Calculated properties

When HfNbTaTiC4 [P-1] (-0.8% biaxial strain in the (100) plane) is calculated with r²SCAN, the a is 5.502 Å, the lattice parameter b is 6.283 Å, the cell parameter along the c axis is 6.283 Å, the crystal density is 10.25 g cm⁻³, the mean NN distance is 2.212 Å and the distance from hafnium to the closest atom in its first coordination shell is 2.260 Å.
We ran SG4 on In5GaP3Sb3 [P3m1] (+2.4% uniaxial strain along [0001]) and found that its average volume per atom is 29.1 Å^3/atom.
When Ni3Co3Ru [R3m, #160] is calculated with PBEsol+DMFT, the largest long-lived d-shell local moment in the paramagnetic state is 0.956 μ_B, the largest instantaneous d-shell magnetic moment is 1.688 μ_B and the quasi-particle mass in units of the bare band mass is 2.235.
When W3TiHf2C2 [P3m1, #156] (+2.25% isotropic strain within the (0001) plane) is calculated with HSE06, the density of states within about 0.2 eV of the Fermi energy is 0.589 states/eV per atom.
When SnGeC4 [Cm, #8] is calculated with PET-OMAD-S (machine-learned potential), the E_f is 0.78 eV/atom.
When Ga5NiLu [P4/mmm, #123] (+4.5% isotropic strain within the (001) plane) is calculated with HSE12s, the density of states within about 0.2 eV of the Fermi energy is 0.342 states/eV per atom, the strain energy is 34.95 meV per atom and the average in-plane stress (tensile positive) is 6.695 GPa.
When MnMg2Se3 [Imm2, #44] is calculated with PBEsol+DMFT, the largest long-lived d-shell local moment in the paramagnetic state is 4.806 μ_B and the largest instantaneous d-shell magnetic moment is 4.826 μ_B.
We ran r2SCAN0 on cubic vacancy-ordered double perovskite Rb2TeI6 and found that its calculated bandgap is 2.67 eV. When Rb2TeI6 (P4/mnc) is measured, the optical gap is 1.43 eV (optical).
We ran r2SCAN+D3(BJ) on TaTiZr2S8 [P-3m1, #164] and found that its E_f is -1.60 eV/atom.
When Ti2Sb2TeSe [Imm2, #44] (under 1 GPa pressure) is calculated with r²SCAN, the a is 3.685 Å, the lattice parameter b is 5.637 Å, the cell parameter along the c axis is 12.75 Å, the crystal density is 6.846 g cm⁻³, the mean NN distance is 2.728 Å and the distance from tellurium to the closest atom in its first coordination shell is 2.762 Å.
We ran r²SCAN on Sn5SiGe6 [P3m1] (-1% biaxial strain in the (0001) plane) and found that its ε⊥ (normal to the (0001) plane) is 0.430 %.
When TaRb3Se4 [I-43m, #217] is calculated with optB86b-vdW, the orientationally averaged effective hole mass (harmonic average) is 1.268 m_0.
When Cu4Cd2SnSiS2Se6 [Cm] (+2% uniaxial strain along [001]) is calculated with HSE06, the a is 10.96 Å, the lattice parameter b is 8.144 Å, the cell parameter along the c axis is 8.265 Å, the crystal density is 5.240 g cm⁻³, the mean NN distance is 2.363 Å and the distance from tin to the closest atom in its first coordination shell is 2.424 Å.
We ran PET-OMat-S (machine-learned potential) on Hg3CdSe2Te2 [R3m] and found that its average volume per atom is 33.7 Å^3/atom.
When WCeO4 [C2/c, #15] is calculated with CHGNet 0.3.0 (machine-learned potential), the G_VRH is 37.27 GPa, the VRH-averaged elastic modulus E is 99.27 GPa, the polycrystalline Poisson's ratio ν (Hill average) is 0.332, the polycrystalline longitudinal elastic wave velocity vl is 4.304 km/s, the shear sound speed (polycrystalline) is 2.159 km/s and the θD^el is 303.3 K.
When MnV2Ti [Fm-3m, #225] (cell parameters taken from TiV2Mo) is calculated with LAK (remark: doubtful), the density of states within about 0.2 eV of the Fermi energy is 0.429 states/eV per atom, the mean Fermi speed is 1.782 10⁵ m/s, the spin polarization P close to the Fermi level is -90.23 % and the largest on-site spin moment is 3.456 μ_B.
We ran LDA on SnAu2U [R-3m, #166] (remark: doubtful: it includes the strain energy of another functional's geometry) and found that its E_f is -0.13 eV/atom.
We ran GW (G₀W₀@r2SCAN) on PbSbAsO6 [P312, #149] and found that its calculated direct gap Eg,dir is 4.742 eV.
We ran GGA-PBEsol on YGeTaO6 [P-31c] (on the lattice of YTiTaO6) and found that its bulk modulus K is 153 GPa.
We ran r²SCAN on UGe3 [Pm-3m, #221] and found that its density of states within about 0.2 eV of the Fermi energy is 0.840 states/eV per atom, its mean Fermi speed is 3.401 10⁵ m/s, its G_VRH is 63.39 GPa, its VRH-averaged elastic modulus E is 160.9 GPa, its C11 is 180.3 GPa and its C12 is 83.97 GPa.
When Ga2ZnY3 [I4/mmm, #139] (I4/mmm site ordering, fraction of unlike pairs = 67%) is calculated with r²SCAN, the density of states within about 0.4 eV of the Fermi energy is 0.509 states/eV per atom and the energy per atom referenced to the P4/mmm atomic arrangement is -8.377 meV per atom.
When MnAgS2 [P63/mmc, #194] is calculated with PBEsol+SOC, the calculated bandgap is 0.00 eV.
We ran r2SCANh on SnHf2S4Se2 [P3m1, #156] (+0.75% isotropic strain within the (0001) plane) and found that its calculated direct gap Eg,dir is 2.236 eV and its 50th-percentile optical transition energy is 5.808 eV.
When PtPd3Ni2Si3 [Amm2] (-0.75% biaxial strain in the (001) plane) is calculated with PET-OMat-S (machine-learned potential), the average volume per atom is 13.4 Å^3/atom.